Simulation summary

We ran r²SCAN on NaCaSb (space group #216) and found that its formation energy is -0.95 eV/atom.
When ZnInF$_6$ (space group #148) (applied [0001]–[1$\bar{1}$00] shear of +3.6%) is calculated with PET-MAD-S 1.6 (machine-learned potential) (remark: without LO-TO splitting), the highest zone-center phonon is 529 cm-1.
We ran HSE on B20 manganese monosilicide (space group #198) (+2.25% isotropic strain within the (001) plane) (remark: doubtful) and found that its volume is 13.1 Å³/atom. In experiments on unstrained MnSi (P213), the volume is 11.82 Å³/atom (diffraction).
We ran PBE0 on cubic manganese hexafluorozirconate (space group #225) (+1% isotropic strain within the (001) plane) and found that its magnetic moment is 0.62 μB/atom.